Simulation summary

WMo2 intermetallic (No. 164); r2SCAN (remark: without LO-TO splitting); highest-frequency Γ mode without LO–TO splitting: 241 cm^-1
W3Pt2Si4 (C2/m); PBEsol; electronic DOS in a window of about ±0.2 eV centered on the Fermi energy: 0.478 states/eV per atom
MgCd2SSe2 (No. 44), -1.2% (001) biaxial strain; PET-OMAD-S (machine-learned potential); strain energy: 0.953 meV atom⁻¹; average in-plane stress (tensile positive): -0.493 GPa
Mg7Hf intermetallic (No. 225); PBE; theoretical bandgap energy: 0.00 eV
ordered Zr0.2Ti0.8N (No. 139); LDA; formation energy: -2.14 eV/atom
InGaAl2O6 (R3), -0.8% biaxial strain in the (0001) plane; PBE; theoretical minimum direct energy gap: 2.987 eV
Ti3PtSi4 (Pm), +1% uniaxial strain along [001]; PBEsol; d_max from Ti to its first coordination shell: 2.757 angstrom
CoCu intermetallic (No. 194); MACE-MPA-0 (machine-learned potential); elastic stiffness constant C44: 55.76 GPa; isotropic Poisson ratio (VRH): 0.317; longitudinal acoustic velocity (polycrystalline average): 5.452 km s⁻¹; isotropic aggregate VS: 2.824 km s⁻¹; θD^el: 417.7 K
Ca2GaSbO6 (No. 123); PBE; theoretical minimum direct energy gap: 1.745 eV
Heusler Ni2MnSb (No. 225); PBE; volume: 13.9 A^3/atom; vs measured: volume 13.50 Å³/atom (diffraction)
In6AlPAs6 (No. 8), +2% (010) biaxial strain; PBEsol; volume: 27.7 A^3/atom
ordered Mg0.125Zn0.875O (No. 6), under uniaxial strain of -1.6% in the [010] direction; rigid-ion Morse (force field); strain energy: 0.995 meV atom⁻¹; uniaxial stress σ (positive in tension): -1.743 GPa
hafnium cobalt nickel silicide Hf2CoNi3Si4 (No. 21); SevenNet-l3i5 (machine-learned potential); wavenumber of the lowest-lying optical phonon at the Brillouin zone centre (negative if imaginary): 48.61 cm^-1
MnZnO3 (R32), +3% biaxial strain in the (0001) plane, other dimensions held; PBEsol (remark: doubtful); mh* (harmonic average over directions): 5.244 m0; strain energy: 24.47 meV atom⁻¹
Fe (No. 225); MACE-MPA-0 (machine-learned potential); Hill shear modulus: 75.60 GPa; E_Hill: 162.3 GPa; structural energy difference ΔE relative to the bcc phase: 117.7 meV atom⁻¹; vs measured: Fe (Im-3m): shear modulus 81.6 GPa (293 K, soft), Young's modulus 211 GPa (electrolytic iron)
Na2Zn2CSe (No. 99), under uniaxial strain of -1.2% in the [001] direction; PET-OMat-S (machine-learned potential); volume: 18.1 A^3/atom